1. Hf3Ni2Si3 (space group Cmcm, no. 63), under biaxial strain of +2% in the (001) plane: PBE a 3.925 Å, lattice parameter b 10.06 Å, c-axis length 12.76 Å, ρ 9.710 g cm⁻³, mean nearest-neighbor separation 2.483 Å, minimum distance from Si to its nearest neighbors 2.322 Å [measured: Hf3Ni2Si3 (Cmcm): a = 3.831, b = 9.862, c = 13.003 Å (diffraction, on the paper's own axes); unstrained Hf3Ni2Si3 (orthorhombic, Cmcm): density 9.97 g/cm³ (X-ray density, X-ray diffraction)]
2. BeCdHgTe3 (space group P3m1, no. 156), -0.75% uniaxial strain parallel to [1-100]: PBE a 4.432 Å, c-axis length 11.05 Å, ρ 6.193 g cm⁻³, mean nearest-neighbor separation 2.652 Å, minimum distance from Te to its nearest neighbors 2.424 Å, largest Te–ligand distance in the first coordination shell 2.836 Å
3. AlAs2Ga (space group P3m1, no. 156): PBE a 4.050 Å, c-axis length 6.663 Å, ρ 4.326 g cm⁻³, mean nearest-neighbor separation 2.483 Å
4. C2WZr (space group P-6m2, no. 187), under biaxial strain of +2.4% in the (0001) plane: PBEsol a 3.107 Å, c-axis length 5.729 Å, ρ 10.37 g cm⁻³, mean nearest-neighbor separation 2.255 Å, minimum distance from Zr to its nearest neighbors 2.383 Å, largest Zr–ligand distance in the first coordination shell 2.383 Å